At the PBEsol level, an isolated sheet of InTe shows an avg. NN distance rNN of 2.801 angstrom, a thickness t measured between outermost atomic centres of 3.725 angstrom, a cell parameter a of 4.270 angstrom, a lattice parameter b of 11.25 angstrom and a ⟨dNN⟩ (Te site, 3-fold coordination) of 2.853 angstrom. At the PBE+D3(BJ) level, Bi3SbTe6 (Pm) (+3% biaxial strain in the (001) plane) shows a longest Sb bond length in the first coordination shell of 3.244 angstrom and an εzz (z normal to the (001) plane) of -3.400 %. According to B3LYP, KCaCO3F (P-6m2) has a calculated direct gap Eg,dir of 6.331 eV. At the LAK level, WSi2 (P6/mmm) (remark: doubtful) shows a mean Fermi speed of 7.745 10⁵ m/s. According to PBE, TaMo (Cmmm) (ε_biax = +2.25% in the (100) plane) has a cell parameter a of 3.177 angstrom, a lattice parameter b of 4.765 angstrom, a c-axis length of 4.581 angstrom, a ρ of 13.26 g/cm³, an avg. NN distance rNN of 2.788 angstrom and a minimum first-shell coordination distance d_min of Mo of 2.788 angstrom. At the PBEsol level, LaZn2 (Imma) (4 GPa) shows a cell volume per atom of 20 Å³ per atom. Experiment gives LaZn2 (Imma) at ambient pressure a volume of 23.00 Å³/atom (diffraction). According to PBEsol, MgZn5O6 (R3) has a calculated bandgap energy of 1.1 eV. At the PBE level, M'-YTaO4 (P2/c) (uniaxial strain ε = -0.8% along [100]) shows a cell volume per atom of 13 Å³ per atom. When unstrained YTaO4 (P2/c) is measured, the volume is 12.25 Å³/atom (diffraction).